Calculated properties

Within rev-vdW-DF2, Ga3NAs2 (space group P3m1, No. 156) is found to have a density of states within about 0.2 eV of the Fermi level of 0.100 states/eV per atom.
Within r2SCAN meta-GGA, Ni3In2Se2 (space group R-3m, No. 166) (under biaxial strain of -2.25% in the (11-20) plane) is found to have a volume of 16.8 Å³ per atom.
Within DFT (PBEsol), BaSr3Ni4Si4 (space group I4mm, No. 107) (external pressure of 1 GPa) is found to have a theoretical band gap of 0.00 eV.
Within DFT (PBEsol), Pb2Sn3HgSe6 (space group Cm, No. 8) is found to have a lowest optical phonon at the zone centre (negative if imaginary) of 26.69 cm⁻¹.
Within r2SCAN+rVV10, BaPb2SnTe4 (space group P4/mmm, No. 123) is found to have a mean electron mass of 0.15 electron masses.
Within HSE06 hybrid DFT, MgZn4Se3Te2 (space group R3m) (-1% biaxial strain in the (0001) plane) is found to have a theoretical smallest direct gap of 1.531 eV, an energy relative to the unstrained cell of 1.706 meV/atom and a mean in-plane stress, positive in tension of -1.058 GPa.
W2PtNi (space group Pmm2, No. 25) was studied in HSE06 hybrid DFT, where its theoretical band gap equals 0.00 eV.
Ga5AlP2As4 (space group R3, No. 146) was studied in SevenNet-0 (machine-learned potential), where its elastic constant C44 equals 27.42 GPa, its Poisson's ratio (Hill average) equals 0.303, its Vickers hardness (empirical estimate) equals 4.575 GPa, its longitudinal speed of sound in a polycrystal equals 4.885 km/s, its transverse speed of sound in a polycrystal equals 2.597 km/s and its elastic Debye temperature equals 305.1 K.
Within r2SCAN meta-GGA, Ba2TiPdO6 (space group Fm-3m, No. 225) is found to have a volume of 12.9 Å³ per atom.
B4PAs2Sb (space group R3m, No. 160) was studied in DFT (PBEsol), where its static permittivity equals 10.5.
Ge5Si3 (space group Pm, No. 6) was studied in rev-vdW-DF2, where its theoretical band gap equals 0.21 eV.
Within r2SCAN+rVV10, strontium superoxide (space group P2/m, No. 10) is found to have a density of states within about 0.2 eV of the Fermi level of 1.143 states/eV per atom.
Within PET-OMAD-S (machine-learned potential), Be2ZnHgS4 (space group P-42m) (+1% biaxial strain in the (001) plane) is found to have a volume of 18.0 Å³ per atom.
Within r2SCAN+rVV10, LaIr3Ni2 (space group P6/mmm, No. 191) is found to have a volume of 16.1 Å³ per atom.
Within DFT-LDA, MgAl2GeN4 (space group I-42m, No. 121) is found to have a mean electron mass of 0.34 electron masses.
Experiment gives GaTe (C2/m) a volume of 29.94 Å³/atom (diffraction). NaCl-type gallium monotelluride was studied in HSE06 hybrid DFT, where its volume equals 25.2 Å³ per atom.